| compound | symmetry | case | method | remark | result | measured |
|---|---|---|---|---|---|---|
| Ba₂O₇Ta₂ | Imma, no. 74 | shear strain of +1.2% between the [001] and [010] directions | DD-r2SCANH | - | calculated smallest direct gap 5.449 eV | - |
| N₃Na | I4/mcm, no. 140 | - | DFT (r2SCAN) | - | mean electron effective mass 0.98 m_e | - |
| CTaZr | R3m, no. 160 | - | DFT-PBEsol | - | volume 15.1 Å³/atom | - |
| CaHInSn | P3m1, no. 156 | - | PET-MAD-S 1.6 (machine-learned potential) | - | lowest optical phonon at the zone centre (negative if imaginary) 89.42 cm⁻¹ | - |
| ordered Mg₁.₅Zn₀.₅SiS₄ | R3̄m, no. 166 | - | DFT-PBEsol | doubtful | static dielectric constant 17.1 | - |
| CuAu-ordered AgInSe₂ | - | - | r2SCAN+D3(BJ)-ATM | doubtful: the gap is so narrow that the bands may be inverted | mean electron effective mass 0.04 m_e | - |
| ordered Cd₀.₂₅Zn₀.₇₅S | R3m, no. 160 | under 0.5 GPa | SevenNet-0 (machine-learned potential) | without LO-TO splitting | highest zone-center phonon frequency 302 cm-1 | - |
| HgS | P4₂/mnm, no. 136 | - | DFT-PBEsol | - | volume 26.7 Å³/atom | HgS (F-43m): volume 25.05 Å³/atom (diffraction) |
| ordered Cs₀.₅K₀.₅H | R3m, no. 160 | - | PBEsol+D4 | - | elastic constant C13 4.83 GPa; elastic constant C33 33.09 GPa; elastic constant C44 8.30 GPa; Poisson's ratio (Hill average) 0.227; longitudinal speed of sound in a polycrystal 2.889 km/s; transverse speed of sound in a polycrystal 1.717 km/s | - |
| L21 InPd₂Sc | - | fixed TiPd₂In cell | hybrid DFT (HSE06) | - | density of states within about 0.2 eV of the Fermi level 0.374 states/eV per atom; mean Fermi velocity 8.325 10⁵ m/s | - |
| GaN₂Y | R3m, no. 160 | - | MS1 | - | hole mass (harmonic mean over directions) 0.477 m_e | - |
| B₂CGdNi₂ | I4/mmm, no. 139 | - | hybrid DFT (HSE06) | without LO-TO splitting | highest zone-center phonon frequency 1305 cm-1 | - |
| AgAu₃Fr₄S₄ | C2/m, no. 12 | - | DFT-PBEsol | - | hole mass (harmonic mean over directions) 0.953 m_e; shear modulus (Hill average) 5.11 GPa; Young's modulus (Hill average) 13.30 GPa; highest zone-centre vibration of the computed cell 338.0 cm⁻¹; energy of mixing from FrAgS and FrAuS in the Cmcm structure -1.171 meV/atom; Poisson's ratio (Hill average) 0.301 | - |
| ZrTi2SnS8 | P2/m | - | r2SCAN+D3(BJ) | - | formation energy -1.35 eV/atom | - |
| rhombohedral As | - | [112̄0] axis strained uniaxially by -3% | HSE06+D3(BJ) | - | density of states within about 0.2 eV of the Fermi level 0.045 states/eV per atom; energy relative to the unstrained cell 6.430 meV/atom; uniaxial stress, positive in tension -3.456 GPa | - |
| SnHfO3 | R3m | - | DFT (LDA) | - | hole mass (harmonic mean over directions) 0.793 m_e; shear modulus (Hill average) 60.06 GPa; Young's modulus (Hill average) 158.2 GPa; elastic constant C11 267.9 GPa; elastic constant C12 136.3 GPa | - |
| ordered Ge₀.₇Si₀.₃ | R3m, no. 160 | - | MACE-MPA-0 (machine-learned potential) | - | shear modulus (Hill average) 42.93 GPa; Young's modulus (Hill average) 108.4 GPa; elastic constant C11 141.9 GPa; elastic constant C12 47.21 GPa; elastic constant C13 39.53 GPa; elastic constant C33 147.1 GPa | - |
| Au₂MgTi | P6₃/mmc, no. 194 | - | DFT (r2SCAN) | doubtful | resistivity from phonons at 300 K (in the basal plane) 128.6 μΩ cm; resistivity from phonons at 300 K (along c) 110.1 μΩ cm; electron-phonon coupling constant λ 0.350; electrons' mean free path at 300 K 7.334 nm | - |
| Ge₂N₄Sn | Imma, no. 74 | biaxially strained by +0.5% in the (010) plane | DFT (r2SCAN) | - | longest distance from N to its first shell of neighbours 2.145 Å; strain normal to the (010) plane -0.223 % | - |
| TaPd6Sn | P4/mmm | - | hybrid DFT (HSE06) | - | calculated band gap 0.00 eV | - |
| CuGeRh₂ | Fm3̄m, no. 225 | - | rSCAN | - | density of states within about 0.2 eV of the Fermi level 0.371 states/eV per atom; mean Fermi velocity 5.453 10⁵ m/s | - |
| AgHfPt₂ | I4/mmm, no. 139 | - | LAK | - | density of states within about 0.2 eV of the Fermi level 0.338 states/eV per atom; mean Fermi velocity 6.349 10⁵ m/s | - |
| O₄Sc₂Zn | R3m, no. 160 | - | SOGGA11 | - | volume 12.7 Å³/atom | - |
| As₃B₄GaPSb | P1, no. 1 | [100] axis strained uniaxially by -0.8% | hybrid DFT (HSE06) | - | calculated band gap 1.52 eV | - |
| AgH₆RhSr | F4̄3m, no. 216 | - | optB88-vdW | - | calculated smallest direct gap 3.080 eV | - |
| stannite CdCu₂GeSe₄ | - | - | PBE0+SOC | - | calculated band gap 1.49 eV | band gap 1.2 eV (α, stannite type) |
| Al₃AsGa₂N₄ | R3m, no. 160 | - | DFT-PBEsol | - | density of states within about 0.2 eV of the Fermi level 0.102 states/eV per atom | - |
| ordered Cd₀.₈Hg₀.₂S₀.₆Te₀.₄ | R3m, no. 160 | shear strain of +2.25% between the [112̄0] and [11̄00] directions | hybrid DFT (HSE06) | - | calculated smallest direct gap 0.289 eV; energy relative to the unstrained cell 1.022 meV/atom; shear stress 0.472 GPa | - |
| ordered SnS₁.₅Te₀.₅ | P3̄m1, no. 164 | under biaxial strain of +1% in the (0001) plane, other dimensions fixed | SevenNet-0+D3(BJ) (machine-learned potential) | without LO-TO splitting | highest zone-center phonon frequency 257 cm-1 | - |
| HgLiN | R3m, no. 160 | - | PET-OMat-S (machine-learned potential) | - | elastic constant C44 3.34 GPa; Poisson's ratio (Hill average) 0.379 | - |
| ordered Zn₀.₇₅Cd₀.₂₅S₀.₂₅Se₀.₅Te₀.₂₅ | P1, no. 1 | [001] axis strained uniaxially by -0.8% | hybrid DFT (HSE06) | - | calculated band gap 2.02 eV | - |
| AsLa₂NbO₈ | I4̄m2, no. 119 | - | revM11 | - | calculated smallest direct gap 11.75 eV | - |